{"formula": "MgBC", "sg": "P-6m2", "xc": "r2SCAN, from the optical spectrum", "conduction-electron plasma energy [eV]": 8.34}
{"formula": "NaReO4", "sg": "I41/a", "xc": "r²SCAN", "highest zone-centre vibrational wavenumber excluding the longitudinal-optical (LO) shift [cm^-1]": 991, "position of the strongest Raman peak between 120 and 400 cm⁻¹ [cm^-1]": 339, "Raman scattering efficiency of the strongest peak in the 120–400 cm⁻¹ range [10⁻⁹ per cm and steradian]": 98.8, "Raman efficiency summed over all non-longitudinal modes between 120 and 400 cm⁻¹ [10⁻⁹ per cm and steradian]": 270.0, "fraction of the full spectrum's integrated Raman intensity due to the strongest line from 120 to 400 cm⁻¹ [%]": 13}
{"formula": "Rb2TlH3S3", "sg": "Cm", "xc": "HSE06", "volume per atom [Å3/atom]": 26}
{"formula": "La2ThBe3Si3", "sg": "P63/mcm", "xc": "PBEsol, at 300 K with vibrations", "V(300 K) from PBEsol including phonons [Å3/atom]": 19.49}
{"formula": "YCu2In", "sg": "P6_3/mmc", "xc": "r²SCAN", "intrinsic resistivity at 300 K [μΩ-cm]": 25}
{"formula": "BiReO4", "sg": "Cmcm", "xc": "r²SCAN", "volume per atom [Å3/atom]": 13, "measured": "volume = 13.20 Å³/atom (diffraction)"}
{"formula": "NaSbSe2", "sg": "Pc", "xc": "G₀W₀@r2SCAN (with r2SCAN's spin-orbit coupling added)", "theoretical Eg^dir (G0W0+SOC) [eV]": 1.16, "theoretical Eg,dir − Eg (G0W0+SOC) [eV]": 0.00}
{"formula": "KZn4P3", "sg": "R-3m", "xc": "r2SCAN+rVV10", "heat of formation [eV per atom]": -0.4}
{"formula": "Li2PtGa2", "sg": "R-3m", "xc": "r2SCAN+rVV10, from the optical spectrum", "conduction-electron plasma energy [eV]": 7.14}
{"formula": "BaAuInSb", "sg": "Cmcm", "xc": "r2SCAN+rVV10", "volume per atom [Å3/atom]": 29}
{"formula": "BaMg4Ge2", "sg": "P4_2/mnm", "xc": "r²SCAN", "volume per atom [Å3/atom]": 24}
{"formula": "YNi2Si2", "sg": "I4/mmm", "xc": "r²SCAN", "crystallographic density Dx [g/cm³]": 5.89, "E_compound − E_competing phases [meV atom⁻¹]": -69, "cohesive energy Ec [eV per atom]": 5.43, "total density of states (TDOS) at EF [per eV per atom]": 0.58}
{"formula": "Pr2Rh2Cd", "sg": "P4/mbm", "xc": "r2SCAN+rVV10, from the Fermi surface", "average plasma frequency ωp [eV]": 2.80}
{"formula": "Pt3Ga2Al4", "sg": "P-3m1", "xc": "r²SCAN", "total magnetic moment per atom [μB/atom]": 0.0}
{"formula": "NaLi2AsS4", "sg": "I-42m", "xc": "r²SCAN", "crystallographic density Dx [g/cm³]": 2.37, "E_compound − E_competing phases [meV atom⁻¹]": -14, "cohesive energy Ec [eV per atom]": 3.32}
{"formula": "SrPtAl4Si2", "sg": "P4/mmm", "xc": "PBEsol", "total magnetic moment per atom [μB/atom]": 0.0}